crystal; symmetry; case; functional; remark; result; experiment
Mg3ZnCd2Te6; Cm; (010) surface, 20.4 Å film; PBEsol; -; ionization potential 5.51 eV; -
beta-titanium(III) chloride; -; neutral Ti-site vacancy (VTi), 24-atom supercell, Ti-rich conditions; MACE-MPA-0 (machine-learned potential); doubtful: it includes the strain energy of another functional's geometry; formation energy 2.59 eV; -
Ga2Al2Sb3As; No. 160; (11-20) surface, t_film = 10.8 Å; PBE; -; ionization potential 4.76 eV; -
Al6P3As2Sb; No. 5; -; PBEsol; -; enthalpy of formation -0.42 eV atom⁻¹; -
TaNb4N5; No. 87; -; PBE; -; electronic density of states near the Fermi level (within about 0.2 eV) 0.368 states/eV per atom; -
SnGeS2; No. 8; -; HSE06@PBE; doubtful: the step to a band edge, which was taken from another method's bands, may not hold here; computed band gap 0.00 eV; -
rhodium metal; No. 225; (311) surface, t_film = 17.1 Å; PBE; -; computed band gap 0.00 eV; bulk Rh (Fm-3m): band gap 0 eV (a metal, no gap)
cadmium orthosilicate; No. 55; -; SevenNet-l3i5 (machine-learned potential); -; enthalpy of formation -1.63 eV atom⁻¹; -